Formula  Symmetry  Method  Mean atomic volume [Å³ per atom]  expt.
strontium peroxide  Pa-3  HSE  16.0  SrO2 (I4/mmm): volume 13.76 Å³/atom (diffraction)